Computed values

According to GW (G0W0@PBE), Al2PAs in P3m1 (+2.4% biaxial strain in the (11-20) plane) has a calculated band gap of 2.05 eV.
According to DFT-PBEsol, PdZn in No. 123 (at the lattice parameters of NiZn) has a mean distance to the nearest neighbour of 2.483 Å and a mean distance from the Pd site to its 12 nearest neighbours of 2.545 Å.
According to PET-OMat-S (machine-learned potential), ZrNbCN in No. 109 has an elastic constant C44 of 128.5 GPa, a Poisson's ratio (Hill average) of 0.247, a longitudinal speed of sound in a polycrystal of 7.952 km/s, a transverse speed of sound in a polycrystal of 4.610 km/s and an elastic Debye temperature of 667.4 K.
According to rSCAN, KF in Fm-3m has a calculated smallest direct gap of 6.885 eV. In the lab, it shows a band gap of 10.7 eV (rocksalt).
According to PET-OMAD-S (machine-learned potential), Na2MgZnAs2 in P-4m2 has a shear modulus (Hill average) of 21.55 GPa, a Young's modulus (Hill average) of 53.96 GPa, a highest zone-centre vibration of the computed cell of 302.6 cm⁻¹, an energy of mixing from NaMgAs and NaZnAs in the P4/nmm structure of -8.499 meV/atom, a Poisson's ratio (Hill average) of 0.252 and a longitudinal speed of sound in a polycrystal of 4.175 km/s.
At the DFT (r2SCAN) level, silicon dioxide in No. 9 shows a formation energy of -3.05 eV per atom. When it is measured, the formation enthalpy is -907.4 kJ/mol (298.15 K, assessed thermochemical data).
According to HSE06@PBE, antifluorite sodium selenide (at a pressure of 3 GPa) has a calculated smallest direct gap of 3.276 eV.
At the DFT (r2SCAN) level, TaVC in No. 156 shows an elastic constant C13 of 130.1 GPa, an elastic constant C33 of 480.2 GPa, an elastic constant C44 of 95.76 GPa, a Drude plasma energy (mean over directions) of 2.965 eV, a Drude plasma energy (in the basal plane) of 2.866 eV and a Drude plasma energy (along c) of 3.154 eV.
According to DFT-PBEsol, half-Heusler MgNiBi has a volume of 19.6 Å³ per atom.
At the revPBE level, cubic Laves phase CaPd2 shows a formation energy of -0.68 eV per atom.
At the DFT (r2SCAN) level, K2PtBr4 in P4/mmm (-1% biaxial strain in the (001) plane) (remark: doubtful) shows a hole mass (harmonic mean over directions) of 3.530 m_e.
At the LDA+U level, wurtzite zinc(II) oxide (under uniaxial strain of -1% in the [0001] direction) shows a volume of 11.4 Å³ per atom. In experiments on unstrained ZnO (P63mc), the volume is 11.90 Å³/atom (293 K, diffraction).